{"formula": "As2ClP", "sg": "P3m1, No. 156", "xc": "PBE+D3(BJ)", "ΔH_f [eV atom⁻¹]": -0.05}
{"formula": "Ga2AlAsSb2", "sg": "P3m1", "xc": "DFT-LDA", "ΔH_f [eV atom⁻¹]": -0.20}
{"formula": "CaO2Zn", "sg": "P3m1, No. 156", "case": "(0001)-plane biaxial strain: +2%, cell clamped out of plane", "xc": "DFT (PBEsol)", "mean nearest-neighbour distance [Å]": 2.269, "d_min(O–first shell) [Å]": 2.226, "distance from O to its farthest first-shell neighbor [Å]": 2.371}
{"formula": "Fe2GaRu", "sg": "Fm-3m, No. 225", "xc": "r2SCAN meta-GGA", "total magnetic moment per atom [μB per atom]": 1.63}
{"formula": "ordered InGa0.5Al0.5O3", "sg": "P-6m2, No. 187", "case": "(0001)-plane biaxial strain: -0.5%", "xc": "HSE06@PBE", "calculated bandgap [eV]": 3.49}
{"formula": "F6Li2NaV", "sg": "P2_1/c, No. 14", "xc": "PBE+U", "unit-cell parameter a [Å]": 5.426, "unit-cell parameter b [Å]": 5.350, "c lattice constant [Å]": 9.565, "β (conventional cell) [degrees]": 122.9}
{"formula": "As2NiSe6", "sg": "P-31m, No. 162", "xc": "DFT (PBE)", "theoretical density [g/cm3]": 5.718, "mean nearest-neighbour distance [Å]": 2.512, "unit-cell parameter a [Å]": 6.737, "c lattice constant [Å]": 5.041, "avg. NN distance at the Se site (2 neighbors) [Å]": 2.580}
{"formula": "InAl2As3", "sg": "Cm", "xc": "HSE06@PBE", "calculated bandgap [eV]": 1.83}
{"formula": "ordered In0.5Al0.5P0.5Sb0.5", "sg": "R3m, No. 160", "case": "(0001)-plane biaxial strain: +2%, cell clamped out of plane", "xc": "DFT-LDA", "remark": "doubtful", "energy relative to the unstrained structure [meV/atom]": 8.414}
{"formula": "Si3CGe2", "sg": "P3m1", "case": "+2.25% biaxial strain in the (0001) plane", "xc": "DFT (PBEsol)", "strain perpendicular to the (0001) plane [%]": -0.870}
{"formula": "L12-ordered Fe3Pt", "xc": "MACE-MPA-0 (machine-learned potential)", "atomic volume [Å³ per atom]": 13.1, "observed": "volume = 12.97 Å³/atom (diffraction)"}
{"formula": "GdSb2Y", "sg": "R-3m, No. 166", "xc": "PET-OMat-S (machine-learned potential)", "atomic volume [Å³ per atom]": 30.4}
{"formula": "cubic vacancy-ordered double perovskite I6Rb2Sn", "xc": "SevenNet-l3i5+D3(BJ) (machine-learned potential)", "atomic volume [Å³ per atom]": 41.8, "observed": "volume = 43.36 Å³/atom (diffraction)"}
{"formula": "wurtzite CdS", "xc": "SCAN", "atomic volume [Å³ per atom]": 25.3, "observed": "volume = 25.12 Å³/atom (diffraction)"}
{"formula": "C6PbSi5", "sg": "P3m1, No. 156", "xc": "DFT (PBEsol)", "lowest q = 0 optical phonon frequency ν_opt (minus sign if imaginary) [cm-1]": 68.26}
{"formula": "CuAu-ordered Ga2PAs", "sg": "P-4m2", "xc": "r2SCAN meta-GGA", "atomic volume [Å³ per atom]": 21.5}